With Boltzmann equation in PET-MAD, on a structure that the potential relaxed and DFT didn't, we obtain for Li3LuP2 (No. 164) (temperature: 300) a MLIP-BTE ⟨κ_lat⟩ at 300 K of 4.10 W/(m K), a maximum directional lattice thermal conductivity κ_lat at T = 300 K (BTE with MLIP force constants) of 4.25 W/(m K), a smallest eigenvalue of κ_lat (ML potential, phonon BTE, T = 300 K) of 3.82 W/(m K), a highest-to-lowest directional ratio of lattice thermal conductivity κ_l at 300 K obtained by solving the BTE with a machine learning potential (MLP) of 1.11, an orientation-averaged phonon thermal conductivity at 300 K excluding phonon-isotope scattering (BTE with MLIP force constants) of 4.16 W/(m K) and a MLIP-BTE average phonon linewidth normalized by frequency at 300 K of 2.7 %.
Calculations on hafnium disulphide (No. 164) with r2SCAN yield a mean atomic volume of 24 Å^3/atom.
With r²SCAN+rVV10, we obtain for KNaTiO3 (No. 15) a net magnetic moment μ of 0.0 μB/atom.
Calculations on ZrBrCl (P-6m2) (temperature: 300) with r²SCAN+rVV10 yield a vdW-corrected r2SCAN phonon thermal conductivity κ_ph in the direction of best heat conduction at 300 K of 26.5 W/(m K), a r2SCAN BTE phonon thermal conductivity κ_ph in the direction of poorest heat conduction at 300 K of 1.00 W/(m K), a lattice thermal conductivity anisotropy κ_max/κ_min at 300 K (dispersion-corrected r2SCAN) of 26.6, a direction-averaged phonon thermal conductivity of the isotopically pure crystal at 300 K from the Boltzmann transport equation with r2SCAN of 19.06 W/(m K), a mean ratio of phonon line width to phonon frequency at 300 K (DFT-BTE, r2SCAN) of 0.5 % and a MFP below which phonons contribute 50% of κ_lat at 300 K (r²SCAN, BTE) of 61.0 nm.
Calculations on tellurium dioxide (No. 62) with r²SCAN+rVV10 (remark: without LO-TO splitting) yield a maximum zone-center phonon frequency (no LO-TO splitting) of 786 cm-1. Measurements on TeO2 (P43212) find a highest zone-centre phonon of 786 cm⁻¹ (single crystal, 85 K, Raman scattering).
With r2SCAN, we obtain for TbAgTe2 (P-421m) (temperature: 300) a maximum directional lattice thermal conductivity at 300 K from the Boltzmann transport equation with r2SCAN of 1.00 W/(m K), a direction-averaged phonon thermal conductivity of the isotopically pure crystal at 300 K from the Boltzmann transport equation with r2SCAN of 0.99 W/(m K), a proportion of heat-carrying phonon scattering due to four-phonon interactions in an r2SCAN BTE calculation at 300 K of 12 % and a MFP below which phonons contribute 50% of κ_lat at 300 K (r²SCAN, BTE) of 25.3 nm.
Calculations on LiMnBr4 (No. 14) with r²SCAN+U yield a net magnetic moment μ of 0.7 μB/atom.
Calculations on CaGaAlAs2 (P63mc) with G₀W₀@r²SCAN yield a smallest direct quasiparticle gap from G0W0 on top of r2SCAN of 1.45 eV and an energy difference between the lowest direct and fundamental quasiparticle gaps (G₀W₀, r²SCAN starting point) of 0.41 eV.
Calculations on CuGaBr4 (P-42c) with r2SCAN yield a static relative permittivity of 5.
Calculations on BaCrH4 (No. 123) with r2SCAN yield a largest site-resolved magnetic moment of 2.42 Bohr magnetons, a saturation magnetisation μ_0M_s of 0.56 T, an abs((N_↑ − N_↓)/(N_↑ + N_↓)) at E_F of 20 % and an energy gain of the FM state over the most stable alternative spin configuration of 20 meV per magnetic atom.
Calculations on LiCaMg (No. 74) with PBEsol yield a calculated density of 1.46 g/cm³ and an electronic density of states at the Fermi level N(E_F) of 0.74 per eV per atom.
With r2SCAN, we obtain for CaPtSi (P213) an average interband ε_2 from 800 to 2500 nm of 24.8, a volume-normalized absorption cross-section of a small spherical particle in water, averaged over λ = 700–1350 nm of 5.5 μm² per μm³ and a volume-normalized absorption cross-section of a small spherical particle in water, averaged over λ = 400–700 nm of 17.4 μm² per μm³.
Calculations on ThB12 (Fm-3m) with r2SCAN yield a charge-current spin polarization P_j (majority spin positive) of 0.0 %, a lowest Drude plasma frequency in any crystal direction of 5.89 eV, a largest principal plasma frequency of 5.89 eV, a ρλ product of 13.9 10⁻¹⁶ Ω m², a (ρλ)_min (best transport axis) of 13.9 10⁻¹⁶ Ω m² and a ρλ figure of merit along the least favorable axis of 13.9 10⁻¹⁶ Ω m².
Calculations on Sr3Tl2H2 (No. 139) (wavelength: 633, thickness: 10) with r²SCAN+rVV10, for the best-conducting or the mean polarisation yield a lowest plasmon energy for the most conductive or the average polarisation of 2.39 eV.
Calculations on NbO2I (No. 62) with the static χ⁽²⁾, static, by perturbation theory yield a maximum static SHG coefficient for parallel polarizations of 0.00 pm/V and a powder-averaged static SHG coefficient of 0.00 pm/V.
Calculations on LiZrIrPt (No. 216) with r2SCAN yield a formation energy per atom of -0.8 eV per atom.